Computed values

Compound & Symmetry & Case & Theory & Result & experimental value \\
\hline
Mg$_2$NbO$_3$ & C2/m, No. 12 & - & PBEsol+DMFT & maximum PM-phase persistent d-shell moment 1.024 μ_B; largest instantaneous d-shell magnetic moment 1.797 μ_B; quasiparticle mass enhancement factor m*/m$_b$ 2.941 & - \\
C$_2$N$_2$Te & Cmce, No. 64 & - & r²SCAN+D3(BJ) & hole effective mass (harmonic mean over directions) 1.188 m_0 & - \\
Sc$_3$Fe$_2$Cu$_6$Ni & R-3m, No. 166 & - & PET-OMat-S (machine-learned potential) & second-order elastic constant C$_{44}$ 46.97 GPa; ν$_{VRH}$ 0.337; aggregate compressional wave velocity V$_P$ 5.076 km/s; aggregate shear-wave velocity V$_S$ 2.519 km/s; Debye temperature from elastic constants 347.6 K & - \\
C$_{26}$H$_{12}$Br$_4$GaS$_{14}$ & P2$_1$/m, No. 11 & +1.6% biaxial strain in the (001) plane & r²SCAN+D3(BJ) & atomic volume 16.2 Å³/atom & unstrained C26H12Br4GaS14 (P21/m): volume = 16.26 Å³/atom (298 K, diffraction) \\
CsMg3ZnPAs2 & Pmm2 & - & r2SCAN & enthalpy of formation -0.73 eV atom⁻¹ & - \\
Ni2Se3 & R-3 & -1% biaxial strain in the (0001) plane & r2SCAN & cell length a 6.138 Å; lattice constant c 15.83 Å; D$_{calc}$ 6.835 g/cm3; average nearest-neighbor distance 2.397 Å; smallest first-neighbour distance of selenium 2.390 Å; d$_{max}$ from Se to its first coordination shell 2.454 Å & - \\
Nb$_2$MnSe$_4$ & C2/m, No. 12 & spins alternating (110) planes & PBEsol & atomic volume 19.0 Å³/atom & - \\
BaLuTe$_2$Br & P4/mmm, No. 123 & - & LDA & enthalpy of formation -1.60 eV atom⁻¹ & - \\